SnAl2O4 [Cmcm]
functional: HSE06
computed energy band gap: 2.48 eV

rhombohedral Al1 Nb2 Ru4 Ti1 [R-3m]
functional: PBEsol
wavenumber of the lowest-lying optical phonon at the Brillouin zone centre (negative if imaginary): 129.1 1/cm

trigonal Fe2 Hf3 Se4 Ti3 Zr6 [P31m], at 6 GPa
functional: PBEsol+DMFT
maximum dynamically screened moment of a d shell in the paramagnetic state: 0.228 Bohr magnetons
largest instantaneous d-shell magnetic moment: 1.759 Bohr magnetons
quasiparticle mass renormalisation: 1.149

tetragonal Co1 Fe1 Pd6 [P4/mmm]
functional: PBEsol
N(E) within ~0.2 eV of E<sub>F</sub>: 1.329 states/eV per atom
spin polarisation near the Fermi level: -61.83 %
Voigt–Reuss–Hill shear modulus: 75.13 GPa
polycrystalline Young's modulus (Hill): 200.4 GPa
C<sub>11</sub>: 261.0 GPa
C<sub>12</sub>: 172.6 GPa

HfTiSiGe [P21/m], +2.4% biaxial strain in the (001) plane, other dimensions held
functional: PBEsol
computed energy band gap: 0.00 eV

orthorhombic ordered Ba<sub>0.25</sub>Ca<sub>0.75</sub>O [Cmmm], at 3 GPa
functional: HSE12s
computed min. direct gap: 4.553 eV

tetragonal Fe3 Hf4 Pt1 [P4/mmm]
functional: HSE12s
N(E) within ~0.2 eV of E<sub>F</sub>: 0.340 states/eV per atom

monoclinic Ag2 Mg1 Se4 Te1 [P2/m]
functional: WC
remark: doubtful: it includes the strain energy of another functional's geometry
energy difference ΔE with respect to the Imma arrangement having 46% dissimilar-atom pairs: 0.323 meV atom⁻¹

orthorhombic carbon diselenide (CSe<sub>2</sub>) [Pnma]
functional: LAK
computed energy band gap: 2.17 eV

monoclinic Mo3 V2 W2 [C2/m]
functional: LAK
N(E) within ~0.2 eV of E<sub>F</sub>: 0.471 states/eV per atom

trigonal Pd1 Rh5 [P-3m1]
functional: PET-OMat-S (machine-learned potential)
atomic volume: 14.2 Å³/atom

monoclinic Na1 O6 Zr3 [Cm]
functional: HSE06
computed energy band gap: 0.00 eV

CoPSe [P213]
functional: rSCAN
computed min. direct gap: 1.450 eV

trigonal Mg1 O3 Zn2 [P-3m1], (0001)-plane biaxial strain: -0.8%
functional: DD-r2SCANH
computed min. direct gap: 4.274 eV
observed: Mg1 O3 Zn2 (alloy, P63mc): band gap = 3.99 eV (film, optical transmission)

rhombohedral Mn1 S2 Te1 [R-3m]
functional: CHGNet 0.3.0 (machine-learned potential)
atomic volume: 19.3 Å³/atom

tetragonal Bi1 Ca1 Li1 [P4/nmm]
functional: OFR2
remark: doubtful
m<sub>e</sub>*: 2.19 m_e

Ca2MgTe3 [Immm]
functional: HSE06
computed min. direct gap: 2.744 eV
direction-averaged hole mass m<sub>h</sub> (harmonic mean): 0.344 m_e

tetragonal Ga1 Ni2 Ti1 [P4/mmm], (001)-plane biaxial strain: +1.6%
functional: LAK
N(E) within ~0.2 eV of E<sub>F</sub>: 0.764 states/eV per atom
mean Fermi velocity ⟨v<sub>F</sub>⟩: 2.553 10⁵ m/s

tetragonal In1 Mg4 Se5 [I4/mmm]
functional: BLYP
remark: doubtful: it includes the strain energy of another functional's geometry
formation enthalpy: -1.16 eV per atom

hexagonal C2 Pb1 Se1 Zr4 [P-6m2]
functional: RPA@r2SCAN
formation enthalpy: -1.09 eV per atom

monoclinic As3 Li1 O8 [C2/m]
functional: SevenNet-0 (machine-learned potential)
atomic volume: 12.7 Å³/atom

YTiF6 [Fm-3m], +1% biaxial strain in the (110) plane
functional: PET-OMat-S (machine-learned potential)
atomic volume: 18.3 Å³/atom

rhombohedral Ca2 Cl6 Mn1 [R-3]
functional: LDA
remark: doubtful
direction-averaged hole mass m<sub>h</sub> (harmonic mean): 3.986 m_e

Xe [Fm-3m]
functional: rev-vdW-DF2
atomic volume: 59.8 Å³/atom

Nb7C2N5 [Immm]
functional: PBEsol
computed energy band gap: 0.00 eV

Cs2NpI6 [Fm-3m]
functional: MACE-MPA-0+D3(BJ) (machine-learned potential)
formation enthalpy: -1.46 eV per atom

orthorhombic Mg2 S3 Se1 Zn2 [Cmm2]
functional: PBEsol
incompressibility: 65 GPa

orthorhombic Pb2 S3 Te1 Zn2 [Amm2]
functional: SCAN0
computed min. direct gap: 2.590 eV

monoclinic C8 Si6 Ta1 V1 [Pm], uniaxial strain ∥ [100]: -3%
functional: LAK
computed energy band gap: 0.00 eV

tetragonal Co2 Ni9 Pt1 [P4/mmm], at 4 GPa
functional: EAM (force field)
Voigt–Reuss–Hill shear modulus: 80.93 GPa
polycrystalline Young's modulus (Hill): 214.8 GPa
C<sub>11</sub>: 268.1 GPa
C<sub>12</sub>: 178.5 GPa
C<sub>13</sub>: 178.0 GPa
C<sub>33</sub>: 258.9 GPa

CB4Cl6O [R3m], at 4 GPa
functional: PET-MAD-S 1.6+D3(BJ) (machine-learned potential)
atomic volume: 17.6 Å³/atom
observed: CB4Cl6O (R3m) at ambient pressure: volume = 22.69 Å³/atom (292 K, diffraction)

tetragonal Lu1 O1 Sb1 Zn1 [P4/nmm]
functional: HSE06
computed energy band gap: 0.64 eV